Within evGW0, B2 CsAu (r2SCAN-optimized structure) is found to have a calculated energy gap of 2.6 eV. In the lab, CsAu (Pm-3m) shows an optical gap of 2.6 eV (optical absorption).